First-principles data

r2SCAN+U predicts that Mg3GaV4P16O48 (P2) has a ΔE_f of -2.49 eV atom⁻¹.
r2SCAN gives orthorhombic MgGdBO4 (Pnma) an elastic shear modulus of 82 GPa and a Young's modulus of elasticity of 213 GPa.
r2SCAN gives monoclinic niobium oxide (Nb3O7) (C2/m) a density ρ of 4.65 g/cc, a decomposition energy (negative if stable) of 2 meV/atom, an E_coh per atom of 6.78 eV atom⁻¹ and a density of states at the Fermi energy of 0.22 per eV per atom.
r2SCAN predicts that the (111) face of tetragonal molybdenum zinc aluminum silicide (Mo4Zn3Al8Si) (P4/mmm) has a surface energy γ of 1.77 J/m^2.
r2SCAN+rVV10 gives the (100) face of orthorhombic TiLi3NaTeSe3 (Pnma) an ionization potential of 5.68 eV.
r2SCAN+rVV10 predicts that triclinic In7Te8I5 (P1) has a density ρ of 5.30 g/cc, a decomposition energy (negative if stable) of 23 meV/atom and an E_coh per atom of 2.77 eV atom⁻¹.
r2SCAN predicts that orthorhombic InAsO4 (Cmcm) has an elastic shear modulus of 45 GPa and a Young's modulus of elasticity of 115 GPa.
the study of doping limits (r2SCAN, against HSE06's band edges) predicts that monoclinic rhodium tantalum oxide (RhTaO4) (P2/c) has a p-type Fermi-level pinning energy above the valence-band maximum of 0.63 eV, an n-type doping limit below the conduction band minimum of 1.18 eV and a min(n-type doping limit below CBM, p-type doping limit above VBM) of 0.63 eV.
r2SCAN+U gives orthorhombic CoTl2TeO7 (Imma) a magnetic moment of 0.00 μB/atom.
PBEsol gives monoclinic magnesium tungsten oxide (MgWO4) (C2) a bulk modulus B of 104 GPa. Experimentally, MgWO4 (wolframite, P2/c) has a bulk modulus of 160 GPa (powder, high-pressure x-ray diffraction).
r2SCAN gives AcFe9Si4 (P63/mmc) a calculated E_g of 0.00 eV.
r2SCAN gives the (101) face of orthorhombic calcium silver germanide (CaAgGe) (Pnma) (remark: on (101), N next to Ca, H to Ge) an E_ads(dissociated NH3, adjacent fragments, r2SCAN) of -0.19 eV.